Calculated properties

Rb2LaSbTe3S (Pm) by mTASK → calculated smallest direct gap 2.558 eV
Ag2CuIn (P3m1), pressurized to 8 GPa by WC (remark: doubtful) → density of states within about 0.2 eV of the Fermi level 0.252 states/eV per atom, mean Fermi velocity 11.22 10⁵ m/s
Sn4PbTe5 (I4/mmm) by r²SCAN → volume 33 Å³ per atom
Hg3ZnSTeSe2 (Amm2) by r²SCAN → energy of formation -0.3 eV per atom
Ni3PdRu4Bi8 (P-3m1) by GGA-PBEsol → density of states within about 0.4 eV of the Fermi level 0.688 states/eV per atom
Ti3Ni3Ge2Si (Imm2) by GGA-PBEsol → energy of formation -0.8 eV per atom
CuBS2 (P21), +0.75% strain applied along the [001] axis by GGA-PBEsol (remark: doubtful: two programs disagree under PBEsol) → hole mass (harmonic mean over directions) 1.340 m_e
PtNi2Ga (I-4m2) by GGA-PBEsol → density of states within about 0.2 eV of the Fermi level 1.261 states/eV per atom, mean Fermi velocity 2.155 10⁵ m/s
Fe2Ni3Cu (P4/mmm), -1.5% biaxial strain in the (110) plane by GGA-PBEsol → density of states within about 0.2 eV of the Fermi level 0.744 states/eV per atom, spin polarisation near the Fermi level -38.89 %, largest spin moment on one atom 2.505 μB, energy relative to the unstrained cell 3.725 meV/atom, mean in-plane stress, positive in tension -3.814 GPa
Ge2Sb4SeTe7 (Pm) by rev-vdW-DF2 → volume 31 Å³ per atom
ZnInPO (Pmc21), -0.75% uniaxial strain along [100] by r²SCAN → volume 18 Å³ per atom
Y2ScNi9 (R-3m) by PBEsol+DMFT → largest lasting moment of a d shell in the paramagnet 0.144 μB, largest instantaneous moment of a d shell 1.020 μB, mass enhancement of the quasiparticles 1.579
Mn4N (Pm-3m) by DFT-LDA → density of states within about 0.2 eV of the Fermi level 0.923 states/eV per atom, spin polarisation near the Fermi level 54.86 %, largest spin moment on one atom 2.618 μB, magnetocrystalline anisotropy (positive for an easy axis) 0.000 meV/atom, magnetocrystalline anisotropy per volume (positive for an easy axis) 0.000 MJ/m³, orbital moment of the most magnetic element 0.017 μB [observed: ordered moment = 3.85 μB (ε, for Mn, 77 K, Mn I site, neutron diffraction); Mn4N (Pm-3m): magnetic anisotropy constant = 0.16 MJ/m³ (uniaxial Ku, epitaxial (100) film on MgO(001), c/a 0.99, pulsed laser deposition film)]
Fe2AgGa3 (P4/mmm), at the lattice parameters of Fe2AgAl3 by GGA-PBEsol → calculated band gap 0.0 eV
SnZn4S3Se2 (Imm2) by GGA-PBEsol → calculated smallest direct gap 1.223 eV
zinc-blende GaN, +1.6% strain applied along the [110] axis by DFT-LDA → volume 12 Å³ per atom [observed: unstrained GaN (P63mc): volume = 11.52 Å³/atom (diffraction)]